## Ta1 W2 (Fmmm)
MACE-MPA-0 (machine-learned potential) results
lowest zone-centre optic mode frequency (negative when imaginary): 116.0 1/cm

## Ga1 In1 O6 Y2 (R3)
AM05 results
remark: doubtful
direction-averaged hole mass m_h (harmonic mean): 2.635 m_0

## Hf3 O8 Ti1 (I-42m)
PBE results
length of lattice vector a: 5.034 Å
lattice constant c: 10.46 Å
calculated density: 8.906 g/cc
avg. NN distance r_NN: 1.981 Å

## α-MnTe (P63/mmc), -2% biaxial strain in the (0001) plane
PBEsol results
remark: doubtful
density of states within about 0.2 eV of the Fermi energy: 0.160 states/eV per atom

## Cu1 I1 Te2 (P2_1/c)
PBEsol+D3(BJ) results
remark: doubtful
direction-averaged hole mass m_h (harmonic mean): 0.777 m_0

## CuCrO2 (C2/m), -0.5% biaxial strain in the (001) plane
PBEsol results
length of lattice vector a: 4.906 Å
b-axis lattice constant: 2.944 Å
lattice constant c: 5.976 Å
calculated density: 5.876 g/cc
avg. NN distance r_NN: 1.873 Å
minimum first-shell distance around Cr: 1.969 Å

## β-Sn (I41/amd)
vdW-DF-cx results
mean atomic volume: 27.9 Å³/atom
experiment: volume = 27.06 Å³/atom (298 K, diffraction)

## Ge2 O1 P1 Sb1 (Cm), (100)-plane biaxial strain: -0.75%
LDA results
E_strain: 0.959 meV per atom
mean in-plane stress σ_∥ (positive = tensile): -0.999 GPa

## O1 S1 Yb2 (P4/mmm), (001)-plane biaxial strain: +1%
r2SCAN results
mean atomic volume: 18.0 Å³/atom

## Ti6CN5 (C2/m), +0.75% biaxial strain in the (100) plane
PBE results
calculated E_g: 0.00 eV

## zinc-blende CdS, (001)-plane biaxial strain: -0.5%
HSE06 results
calculated E_g (direct): 1.830 eV
experiment: unstrained CdS (cubic, F-43m): band gap = 2.5 eV (298 K)

## Li2 O6 Sb1 Ta1 (R3)
mBJ results
electron band mass: 0.71 m_0

## GaAlO3 (Pmn21), +1% biaxial strain in the (001) plane
PBE results
mean atomic volume: 14.2 Å³/atom

## Al1 Ga1 Sb2 (P3m1)
LDA results
remark: without LO-TO splitting
highest-frequency Γ mode without LO–TO splitting: 325 1/cm

## Pb2 Pd1 (I4/mcm), under 2 GPa pressure
PBEsol results
length of lattice vector a: 6.825 Å
lattice constant c: 5.768 Å
calculated density: 12.88 g/cc
avg. NN distance r_NN: 2.919 Å
minimum first-shell distance around Pd: 2.884 Å
d_max from Pd to its first coordination shell: 2.936 Å
experiment: Pb2 Pd1 (I4/mcm) at ambient pressure: a = 6.863, c = 5.84 Å (powder XRD)

## Se3 Te1 Ti2 (P-3m1)
LDA results
density of states within about 0.4 eV of the Fermi energy: 0.417 states/eV per atom

## O4 Si1 Zr1 (P4/nbm), shear strain of +3% between the [100] and [001] directions
PBEsol results
E_strain: 2.787 meV per atom
shear stress τ: 3.047 GPa

## α-Ti, (0001)-plane biaxial strain: +2.4%
PET-MAD-S 1.6 (machine-learned potential) results
E_strain: 12.78 meV per atom
mean in-plane stress σ_∥ (positive = tensile): 4.795 GPa

## La1 Sb2 Y1 (P4/mmm)
revTPSS results
enthalpy of formation: -1.24 eV/atom

## Au4 Br2 Cl1 N3 (C2)
r2SCAN results
length of lattice vector a: 11.46 Å
b-axis lattice constant: 5.229 Å
lattice constant c: 8.206 Å
calculated density: 8.580 g/cc
interaxial angle β in the conventional cell: 126.2 °
d_max from N to its first coordination shell: 2.078 Å

## galena (PbS) (Fm-3m)
rev-vdW-DF2 results
enthalpy of formation: -0.66 eV/atom
experiment: formation enthalpy = -100.4 kJ/mol (298 K)

## Ba2 Cd1 La2 O6 (I4/mmm), using the Ba2La2MnO6 cell parameters
vdW-DF-C09 results
remark: doubtful
density of states within about 0.4 eV of the Fermi energy: 0.093 states/eV per atom

## Ba2 Hf1 O4 (I4/mmm), under 4 GPa pressure
MACE-MPA-0 (machine-learned potential) results
lowest zone-centre optic mode frequency (negative when imaginary): 87.46 1/cm

## Zr3Ti4N7 (Immm)
PBE results
enthalpy of formation: -1.70 eV/atom

## Mg2 S1 Se1 (P4/mmm), uniaxial [110] strain of -1.5%
MACE-MPA-0 (machine-learned potential) results
mean atomic volume: 19.2 Å³/atom

## Cd1 Co2 O3 (I-4m2)
MACE-MPA-0 (machine-learned potential) results
remark: not the ground state
elastic modulus C44: 24.50 GPa

## pyrochlore In2Mn2O7
PBE+U results
calculated band gap on the k-point mesh, which may exceed the true gap (0 if below 0.1 eV): 1.23 eV

## Sb2 Zn3 (Pn-3m)
LDA results
remark: doubtful
density of states within about 0.2 eV of the Fermi energy: 0.186 states/eV per atom

## Cd1 Mg3 S2 Se2 (Cmm2)
PBEsol results
enthalpy of formation: -1.13 eV/atom

## Fe1 La2 O6 Sr1 (R-3)
rSCAN results
density of states within about 0.2 eV of the Fermi energy: 0.426 states/eV per atom
spin polarization around the Fermi energy: 99.90 %
largest atomic spin magnetic moment: 3.403 μB

## L12 PdCu3 (Pm-3m)
PBE results
remark: doubtful
average electron speed at the Fermi level: 6.267 10⁵ m/s

## Hf1 Pt1 Ru1 Si2 (I-4m2)
PET-OMat-S (machine-learned potential) results
polycrystalline shear modulus in the Voigt-Reuss-Hill approximation: 83.73 GPa
Hill Young's modulus E_H: 220.1 GPa
elastic modulus C11: 291.0 GPa
elastic modulus C12: 174.6 GPa
elastic modulus C13: 123.2 GPa
elastic modulus C33: 352.8 GPa